Simulation summary

HSE06 run on Cu2Ga2Ge (P-3m1) finished: volume = 16.0 Å³/atom
PET-OMAD-S (machine-learned potential) run on ScAl2 (P6/mmm) finished: volume = 17.9 Å³/atom
r2SCAN+D3(BJ)-ATM run on CFC-13 (Cmc21), at 8 GPa finished: volume = 11.6 Å³/atom
PET-MAD-S 1.6 (machine-learned potential) run on LaTaO4 (P2/c) finished: volume = 13.7 Å³/atom; vs lab value: LaTaO4 (Cmc21): volume 13.61 Å³/atom (diffraction)
MS-B86bl run on CdPbBi2 (I-42d) finished: volume = 40.0 Å³/atom
rVV10 run on ordered In2Se0.5S2.5 (Cm) finished: volume = 24.3 Å³/atom
SCAN+rVV10 run on γ'-MoC (P63/mmc), at 4 GPa finished: volume = 10.2 Å³/atom
MACE-MPA-0 (machine-learned potential) run on RbPbI3 (Pnma) finished: volume = 46.5 Å³/atom
BEEF-vdW run on In3B2As5 (Imm2) finished: volume = 22.7 Å³/atom
r2SCAN run on Ga5N2Sb3 (Imm2) finished: volume = 18.9 Å³/atom
PBEsol run on CaScPt2Ga2 (P-3m1) finished: volume = 18.8 Å³/atom
PET-OMAD-S (machine-learned potential) run on In4GaSb5 (Imm2) finished: volume = 33.3 Å³/atom